DFT results

the beryllium zinc selenide BeZn2Se3 (space group P3m1) (pressure: 1 GPa) was studied in r2SCAN meta-GGA (remark: without LO-TO splitting), where its highest optical phonon frequency at Γ equals 526 1/cm. In experiments on BeZn2Se3 (alloy, F-43m) at ambient pressure, the highest zone-centre phonon is 466 cm⁻¹ (Raman backscattering).

intermetallic LaAu2Pb2 (space group I4/mmm) was studied in r2SCAN meta-GGA (remark: without LO-TO splitting), where its highest optical phonon frequency at Γ equals 140 1/cm.

CuAlTe2 (space group R3m) (+4.5% uniaxial strain along [1-100], other dimensions held) was studied in PET-OMAD-S (machine-learned potential) (remark: without LO-TO splitting), where its highest optical phonon frequency at Γ equals 350 1/cm.

Pb3ZnSe3Te (space group R3m) was studied in MACE-MPA-0 (machine-learned potential) (remark: without LO-TO splitting), where its highest optical phonon frequency at Γ equals 158 1/cm.

intermetallic InAlSn2 (space group P4/mmm) was studied in HSE06 hybrid DFT (remark: doubtful: it relaxed to a cell whose proportions differ from the given one's by over 8%; without LO-TO splitting), where its highest optical phonon frequency at Γ equals 184 1/cm.

akimotoite (MgSiO3) (space group R-3) was studied in HSE06 hybrid DFT (remark: without LO-TO splitting), where its highest optical phonon frequency at Γ equals 804 1/cm. Experimentally, MgSiO3 (R-3) has a highest zone-centre phonon of 802 cm⁻¹ (powder, 293 K, Raman spectroscopy).

Within HSE06 hybrid DFT, intermetallic NiV (space group Pm-3m) (at the lattice parameters of MoV) (remark: without LO-TO splitting) is found to have a highest optical phonon frequency at Γ of 235 1/cm.

intermetallic Fe2Rh (space group Fd-3m) was studied in HISS (remark: doubtful; without LO-TO splitting), where its highest optical phonon frequency at Γ equals 434 1/cm.